Simulation summary

Formula	Space group	System	Theory	Mean atomic volume [Å3/atom]	observed
KHCl2	R-3m	-	vdW-DF2	30.6	-
lanthanum yttrium oxide (LaYO₂)	R3̄m, rhombohedral	-	HISS	20.8	-
magnesium carbide (MgC₂)	P4₂/mnm, tetragonal	-	MACE-MPA-0 (machine-learned potential)	12.8	-
MgCd3S4	R3m	-1.5% biaxial strain in the (10-10) plane	PBEsol	23.8	-
lithium copper titanium selenide (LiCu₃TiSe₄)	P4̄3m, cubic	-	HSE06	21.2	-
NiAs-type TiAs	P6₃/mmc, hexagonal	at a pressure of 8 GPa	PBEsol	16.1	-
Al₂InSeS₂	C2/m, monoclinic	-	rVV10	25.2	-
barium nickel phosphide (BaNi₂P₂)	I4/mmm, tetragonal	-	optPBE-vdW	18.8	-
intermetallic MgRh₅	R32, rhombohedral	at a pressure of 6 GPa	r²SCAN	13.7	-
Na2HPS4	P1	-	r²SCAN	22.8	-
GeC₂O₄	C2/c, monoclinic	-	rVV10	13.0	-
Ba2AlTaO6	Fm-3m	-	r²SCAN	12.7	-
intermetallic TiTaRu₂	Cmcm, orthorhombic	-	PET-OMat-S (machine-learned potential)	15.3	-
ScInN2	R-3m	-	BLYP	12.6	-
intermetallic HfRuCoAl	F4̄3m, cubic	-	PBEsol	14.1	-
Hg₃S₂Se	R3m, rhombohedral	-	SevenNet-0 (machine-learned potential)	28.3	-
Ir2Si	P-62m	-	PET-OMat-S (machine-learned potential)	14.3	-
Hg₂Cd₂SeTe₃	Pmm2, orthorhombic	-	PBEsol	32.8	-
barium manganese rhodium phosphide (BaMnRhP₂)	I4̄m2, tetragonal	-	r2SCAN+rVV10	18.9	-
intermetallic CsSn₄Bi₃	P4/mmm, tetragonal	-	LDA	35.4	-
BaSbAs	Amm2	at 1.5 GPa	HSEsol	30.4	-
strontium palladium phosphide (SrPd₂P₂)	I4/mmm, tetragonal	-	SevenNet-0 (machine-learned potential)	18.0	volume 17.48 Å³/atom (diffraction)
MoO₃-II	-	-1.5% uniaxial deformation along [001]	rVV10	12.8	unstrained MoO3 (Pnma): volume 12.68 Å³/atom (293 K, diffraction)
platinum tin antimonide (PtSnSb)	Pmn2₁, orthorhombic	-	PBEsol	23.1	-